With r2SCAN, we obtain for SrMgAgZn2 in Imm2 a volume of 22 Å³ per atom.

Calculations on Mg(IO3)2·4H2O in P21/c with r²SCAN+rVV10 yield a volume of 10 Å³ per atom.

With r2SCAN, we obtain for La4ZnGaN in Cmcm a volume of 28 Å³ per atom.

Calculations on CaLa2Fe3O9 in Pnma with r²SCAN+U yield a volume of 12 Å³ per atom.

With r2SCAN, we obtain for TiTaNbRh in P4mm a volume of 16 Å³ per atom.

When C5H3ClCuN2O2 (Pbcm) is measured, the volume is 11.73 Å³/atom (298 K, diffraction). Calculations on C5H3ClCuN2O2 in Pbcm with r²SCAN+rVV10 yield a volume of 11 Å³ per atom.

With r²SCAN+rVV10, we obtain for K2TiP2 in Ibam a volume of 29 Å³ per atom.

With r²SCAN+U, we obtain for KZn2UCl8 in R-3 a volume of 28 Å³ per atom.